Calculated properties

When GaFeGe (space group Fddd) (u: 7.1, j: 0.4, double counting: fixed, bands: r2scan, kelvin: 600) is calculated with r2SCAN+DMFT at 600 K with U = 7.1 eV, J = 0.4 eV and a fixed double counting, paramagnetic, the DMFT bandgap E_g in the PM phase is 0.0 eV, the max. long-lived local moment m_z (DMFT, PM phase) is 0.52 μB and the maximum root-mean-square z component of the instantaneous local moment in DMFT is 1.65 μB. We ran vdW-DF-cx on Te2Se (space group P63mc) and found that its density is 6.35 g/cm³ and its decomposition energy ΔE_d (compound minus competing phases) is 43 meV atom⁻¹. We ran r2SCAN meta-GGA on gamma-CuI (space group F-43m) and found that its mean atomic volume is 27.3 Å³/atom. As measured, it has a volume of 27.74 Å³/atom (diffraction). When Heusler AlTiCo2 is calculated with r2SCAN meta-GGA, the K_0 is 173 GPa. When the (013) face of CoTa2B2 (space group Immm) is calculated with r2SCAN meta-GGA, the specific surface energy is 3.48 J m-2. When the (110) face of Li6O5AsBr (space group F-43m) is calculated with r2SCAN meta-GGA, the IP is 6.27 eV. We ran r2SCAN meta-GGA on FeMn3Ge4 (space group R3) and found that its elastic shear modulus is 58 GPa and its Young modulus is 144 GPa. We ran r2SCANh on wurtzite-stannite MgCu2SiSe4 and found that its enthalpy of formation is -0.70 eV per atom. We ran r2SCAN meta-GGA on cubic TiSrO3 and found that its mean atomic volume is 11.9 Å³/atom. In the lab, TiSrO3 (Pm-3m) shows a volume of 11.91 Å³/atom (diffraction). When the (210) face of ordered Mg0.25Zn0.75S (space group P-43m) is calculated with r2SCAN+rVV10, the specific surface energy is 0.89 J m-2. We ran r2SCAN meta-GGA on FeNb2B2 (space group P4/mbm) and found that its magnetisation μ_0M computed with the r²SCAN functional is 0.00 T. When TbCoSn2 (space group P21/m) is calculated with r2SCAN meta-GGA, the elastic shear modulus is 33 GPa and the Young modulus is 87 GPa. We ran r2SCAN meta-GGA on Co2GeP (space group Pmn21) and found that its enthalpy of formation is -0.34 eV per atom. When GaZnAsS (space group R3m) is calculated with r2SCAN+rVV10, the mean atomic volume is 21.0 Å³/atom. We ran r2SCAN meta-GGA on In4Rb (space group I4/mmm) and found that its enthalpy of formation is -0.24 eV per atom. We ran r2SCAN meta-GGA on CrW3B3 (space group Cmcm) and found that its mean atomic volume is 10.5 Å³/atom. We ran r2SCAN meta-GGA on BaFe2H6 (space group P-31m) (no spin) and found that its enthalpy of formation is -0.07 eV per atom. We ran PBEsol+DMFT at 600 K with a fixed double counting, paramagnetic on Zn2IrLi5 (space group Pbam) and found that its DMFT bandgap E_g in the PM phase is 0.0 eV, its m*/m_DFT from DMFT is 1.00, its γ per formula unit (DMFT) is 6.2 mJ/(mol K²), its maximum root-mean-square z component of the instantaneous local moment in DMFT is 1.06 μB and its max. long-lived local moment m_z (DMFT, PM phase) is 0.00 μB. When Ba10Cu5O17 (space group Immm) is calculated with r2SCAN meta-GGA, the mean atomic volume is 16.1 Å³/atom. When PtTiSi (space group Pnma) is calculated with r2SCAN meta-GGA, the elastic shear modulus is 105 GPa and the Young modulus is 268 GPa. We ran r2SCAN meta-GGA on GaCoMn (space group P3m1) and found that its mean atomic volume is 12.3 Å³/atom. We ran r2SCAN+rVV10 on the (001) face of In3AgP2Se2 (space group P-4m2) and found that its IP is 5.98 eV. When chalcopyrite SnCdAs2 (start: HSE06) is calculated with G₀W₀@HSE06 with spin-orbit coupling, the energy margin of the class assignment at the G0W0 level is 0.22 eV and the signed inversion gap at the G0W0 level (negative when bands are inverted) is 0.22 eV. We ran r2SCAN meta-GGA on CeB2C (space group R-3m) and found that its elastic shear modulus is 125 GPa and its Young modulus is 296 GPa. When Cr2Ag5F12 (space group P-1) (double counting: following, bands: pbesol, kelvin: 600) is calculated with PBEsol+DMFT at 600 K, paramagnetic, the theoretical energy gap of the paramagnetic state from dynamical mean-field theory is 0.0 eV, the max. long-lived local moment m_z (DMFT, PM phase) is 2.93 μB and the maximum root-mean-square z component of the instantaneous local moment in DMFT is 3.02 μB. When CeNiGa2 (space group Cmmm) is calculated with r2SCAN meta-GGA (remark: the magnetic order is undecided), the net magnetization is 0.00 Bohr magnetons per atom. We ran r2SCAN meta-GGA on In5Ir9B4 (space group P-62m) and found that its density is 13.92 g/cm³, its decomposition energy ΔE_d (compound minus competing phases) is -18 meV atom⁻¹, its cohesive energy (E_coh) is 5.90 eV per atom and its density of states at the Fermi energy is 0.34 per eV per atom. We ran r2SCAN+rVV10 on the (011) face of SnHgAg2Se2S2 (space group C2) and found that its specific surface energy is 0.41 J m-2. We ran r2SCAN meta-GGA on pyrochlore Pt2Nd2O7 and found that its density is 9.26 g/cm³ and its decomposition energy ΔE_d (compound minus competing phases) is -75 meV atom⁻¹. We ran an optimally tuned hybrid (PBE-based, with a spin-orbit correction) on Zr3GeO8 (space group I-42m) and found that its excess of the minimum direct energy gap over E_g as predicted by the optimally tuned hybrid is 0.18 eV. We ran r2SCAN meta-GGA on Al2Rh (space group Fd-3m) and found that its net magnetization is 0.00 Bohr magnetons per atom. We ran r2SCAN meta-GGA on ScGeSe3 (space group Cmc21) and found that its net magnetization is 0.00 Bohr magnetons per atom.